Computed values

Calculations on FeSn4 (space group I4/mmm) with LDA+SOC yield a DOS near E_F (about ±0.4 eV) of 0.637 states/eV per atom.
Calculations on ordered Sn0.5Ge0.5Se0.5Te0.5 (space group P21/m, No. 11) with r2SCAN+rVV10 yield a lattice constant a of 4.822 Å, a b of 4.097 Å, a lattice constant c of 11.41 Å, a volumetric mass density of 5.865 g cm⁻³, a mean nearest-neighbour (NN) spacing of 2.693 Å and an angle between the a and c axes of the conventional cell of 90.59 °.
Calculations on ordered Cs0.25Rb0.25K0.5I (space group P2/m, No. 10) with WC yield a lowest Γ-point phonon frequency excluding acoustic modes (imaginary reported as negative) of 25.83 cm⁻¹.
With DFT (LDA), we obtain for ordered Mg0.5Cd0.5S0.5Se0.5 (space group R3m, No. 160) an enthalpy of formation of -1.00 eV per atom.
Calculations on B2AsN (space group P-4m2, No. 115) (+1% (001) biaxial strain) with SG4 yield an elastic strain energy of 2.509 meV atom⁻¹ and a direction-averaged in-plane stress σ_ip (positive for tension) of 4.326 GPa.
With DFT-r2SCAN, we obtain for Ga2In2NSb3 (space group P3m1, No. 156) a volumetric mass density of 5.808 g cm⁻³, a mean nearest-neighbour (NN) spacing of 2.476 Å, a lattice constant a of 4.203 Å, a lattice constant c of 13.99 Å and an average nearest-neighbor distance at the 4-coordinate Ga site of 2.616 Å.
With DFT-HSE06, we obtain for Zr2NaPTe2 (space group R-3m, No. 166) (constrained to the NaZr2AsTe2 lattice) a theoretical E_g of 0.00 eV.
With DFT-PBEsol, we obtain for ordered Ge2.5Sn0.5N4 (space group R-3m, No. 166) (remark: without LO-TO splitting) a highest phonon wavenumber at q = 0 (without LO–TO splitting) of 801 cm⁻¹.
With DFT-HSE06, we obtain for Rb2ZrCl2I4 (space group C2/m) (+1.5% biaxial strain in the (001) plane) a longest center-to-vertex distance in the Zr coordination polyhedron of 2.440 Å and an ε_zz (z normal to the (001) plane) of 0.003 %.
With DFT-PBEsol, we obtain for ZnS (space group I4/m) a lowest Γ-point phonon frequency excluding acoustic modes (imaginary reported as negative) of 56.55 cm⁻¹, a relative permittivity ε_r (electronic contribution, averaged over directions) of 5.171, an orientationally averaged refractive index in the long-wavelength limit of 2.274 and a signed birefringence (n_ε − n_ω) of 0.038. Experimentally, ZnS (phase not stated) has an electronic permittivity of 5.2 and a refractive index of 2.36 (at 600 nm). Experimentally, ZnS (wurtzite, P63mc) has a size of the birefringence of 0.004 (single crystal, at 1400 nm).
Calculations on Hf2ZrGa3 (space group Cmmm) with DFT-PBEsol yield a bulk modulus B_0 of 122 GPa.
Calculations on wurtzite GaAs (space group P63mc) (-3% biaxial strain in the (11-20) plane) with TPSSh yield a cell volume per atom of 22.0 Å3/atom. In experiments on unstrained GaAs (F-43m), the volume is 22.59 Å³/atom (diffraction).
Calculations on CuCoZr4 (space group Cmmm, No. 65) with MACE-MPA-0 (machine-learned potential) yield an enthalpy of formation of -0.16 eV per atom.
With DFT-HSE06, we obtain for GaKSiSeS3 (space group P1, No. 1) a cell volume per atom of 27.5 Å3/atom.
With DFT-HSE06, we obtain for Ge13C (space group I-4m2, No. 119) (+1% (001) biaxial strain) a cell volume per atom of 21.4 Å3/atom.
Calculations on ordered WTa0.5Nb0.5C2 (space group Pmmm, No. 47) with PET-OMAD-S (machine-learned potential) yield an enthalpy of formation of -0.22 eV per atom.